Simulation summary

1. Nb5V4O12 (Pm, #6): r2SCAN+U highest magnetic moment on any atom 2.18 Bohr magnetons, net magnetization 0.24 T, magnitude of the spin polarisation of the Fermi-level density of states 100 %, magnetic energy difference ΔE = E_other − EFM (lowest-energy other order) -90 meV per magnetic atom
2. Pb2FeRuO6 (I4mm, #107): HSE06 hybrid DFT highest magnetic moment on any atom 3.79 Bohr magnetons, net magnetization 0.00 T
3. Ti7MnFe16Si8 (I4mm, #107): r2SCAN meta-GGA (remark: the magnetic order is undecided) highest magnetic moment on any atom 2.93 Bohr magnetons, net magnetization 0.10 T, magnitude of the spin polarisation of the Fermi-level density of states 100 %, magnetic energy difference ΔE = E_other − EFM (lowest-energy other order) 3 meV per magnetic atom
4. Al2CrN3 (Cmc2_1, #36): DFT (PBEsol) (remark: the magnetic order is undecided) highest magnetic moment on any atom 2.17 Bohr magnetons, net magnetization 0.54 T, magnitude of the spin polarisation of the Fermi-level density of states 98 %, magnetic energy difference ΔE = E_other − EFM (lowest-energy other order) 0.0 meV per magnetic atom
5. GdFeO3 (R3c, #161): r2SCAN+U highest magnetic moment on any atom 6.85 Bohr magnetons, net magnetization 0.00 T, magnetic energy difference ΔE = E_other − EFM (lowest-energy other order) -116 meV per magnetic atom [experiment: GdFeO3 (orthorhombically distorted perovskite, Pnma): saturation magnetisation 0.0094 T]
6. Cu3Ti3O8 (C2/m, #12): r2SCAN+U (remark: the magnetic order is undecided) highest magnetic moment on any atom 0.70 Bohr magnetons, net magnetization 0.05 T, magnetic energy difference ΔE = E_other − EFM (lowest-energy other order) -0.6 meV per magnetic atom
7. CuF2 (P4_2/mnm, #136): r2SCAN meta-GGA highest magnetic moment on any atom 0.78 Bohr magnetons, net magnetization 0.32 T, magnetic energy difference ΔE = E_other − EFM (lowest-energy other order) 11 meV per magnetic atom [experiment: CuF2 (P21/c): ordered moment 0.75 μB (for Cu, at 1.9 K, by neutron diffraction, on a powder)]
8. ZnMoO2 (P4_2/mmc, #131): r2SCAN+U highest magnetic moment on any atom 2.04 Bohr magnetons, net magnetization 0.00 T, magnetic energy difference ΔE = E_other − EFM (lowest-energy other order) -433 meV per magnetic atom